At the r2SCAN+U level, K2VO3 in Cmcm shows a cell volume per atom of 15.4 Å3/atom.
According to G0W0@HSE06, TeSe3O9 in Cc, No. 9 has a lowest direct QP gap from one-shot GW starting from HSE06 of 4.82 eV and a difference between the lowest direct and fundamental band gaps (E_dir − Eg) from G₀W₀ on top of HSE06 of 0.05 eV.
At the r2SCAN+rVV10 level, the (111) surface of Cs2TeSe4 in C2/m shows an E_surf of 0.34 J/m2.
According to r2SCAN meta-GGA, the (0001) facet of Ca5La in P-6m2, No. 187 has an E_surf of 0.48 J/m2.
At the r2SCAN meta-GGA level, Sr3SbBr3 in Pm-3m, No. 221 shows a shear modulus G of 18 GPa and a Young's modulus of 45 GPa.
According to AFQMC on the volume (with the RPA's size correction), Mg5Se4S in Immm has a B0 (AFQMC) of 71.9 GPa, a V_AFQMC of 19.69 Å3/atom and an auxiliary-field quantum Monte Carlo correction to the volume of -1.1 %.
At the the RPA on the volume (on r2SCAN's orbitals) level, aluminum(III) oxide in Pbcn, No. 60 shows a V0 (RPA) of 8.42 Å3/atom. Experiment gives Al2O3 (R-3c) a volume of 8.47 Å³/atom (diffraction).
At the r2SCAN meta-GGA level, BaZn(CO3)F2 in P6_3/m, No. 176 shows a formation energy per atom of -2.57 eV atom⁻¹.